DFT results

## tetragonal BaO2 in I4/mmm, +0.75% uniaxial strain along [001]
DFT-HSE06 results
calculated energy band gap: 3.78 eV

## orthorhombic Mg₃HgO₄ in Imm2
RS-DDH results
calculated energy band gap: 2.73 eV

## tetragonal TaTiZnGa in I-4m2
HSE03+SOC results
calculated energy band gap: 0.00 eV

## monoclinic Ga₄Al₂N₄SbP in Cm
N12 results
calculated energy band gap: 0.00 eV

## tetragonal Zr₃Sc₃Ru₂Pd₄ in I4/mmm, under biaxial strain of +1.6% in the (110) plane
rVV10 results
calculated energy band gap: 0.00 eV

## tetragonal germanium disulphide (GeS₂) in P4₂/nmc
HSE06+D3(BJ) results
calculated energy band gap: 2.37 eV
experimental value: GeS2 (amorphous): optical gap 3.07 eV (298 K, Tauc gap)

## monoclinic Na₂YBiSe₄ in P2/m
r2SCAN+SOC results
calculated energy band gap: 1.59 eV

## orthorhombic V₂GeSn in Pmm2
DFT-HSE06 results
calculated energy band gap: 0.00 eV

## TaCoIr2 in I-4m2
DFT-HSE06 results
calculated energy band gap: 0.00 eV

## tetragonal AlB₂P₂As in I-4m2, (001) biaxial strain, ε∥ = +2%, ε⊥ = 0
HSEsol results
calculated energy band gap: 1.36 eV

## CdInPSe in R3m
HISS results
calculated energy band gap: 1.76 eV

## Sr2Sc2O5 in C2/m, at 5 GPa
GW (G0W0 from r2SCAN) results
calculated energy band gap: 5.19 eV

## CuAu-ordered InGaSb₂
DFT (LDA) results
calculated energy band gap: 0.00 eV
experimental value: Ga0.5In0.5Sb (alloy, F-43m): band gap 0.34 eV

## rhombohedral Ga₂Al₃P₅ in R3m, pressure: 4 GPa
DFT-HSE06 results
calculated energy band gap: 2.08 eV

## tetragonal Zn₄O₃S in I-42m, pressure: 12 GPa
DD-r2SCANH results
calculated energy band gap: 3.20 eV

## monoclinic InSnBr₃ in C2/m
DD-r2SCANH results
calculated energy band gap: 3.14 eV

## BaMn2Sb2 in I4/mmm, +3% uniaxial strain along [100], other dimensions held
DFT-HSE06 results
remark: not the ground state
calculated energy band gap: 0.00 eV
experimental value: unstrained BaMn2Sb2 (tetragonal ThCr2Si2-type, I4/mmm): band gap 0.41 eV (four-probe electrical resistivity)

## tetragonal CaZr₂Ir₂ in I4/mmm
LAK results
calculated energy band gap: 0.00 eV

## trigonal AlB₂N₃ in P3m1, pressure: 4.5 GPa
AM05 results
calculated energy band gap: 2.80 eV

## monoclinic Cs₂H₂SSe in Pm
evGW0@r2SCAN results
calculated energy band gap: 5.48 eV

## orthorhombic Ru₂RhAg in Pmmm
optB88-vdW results
calculated energy band gap: 0.00 eV

## triclinic ZnAlGaSe₃Te in P1
SCAN+rVV10 results
remark: doubtful: the cell isn't fully relaxed
calculated energy band gap: 2.10 eV

## MgCdZnS3 in R3m
HISS results
calculated energy band gap: 3.36 eV

## trigonal ZrMo₃CN₃ in P3m1, same cell size and shape as TiMo₃CN₃
DFT-HSE06 results
calculated energy band gap: 0.00 eV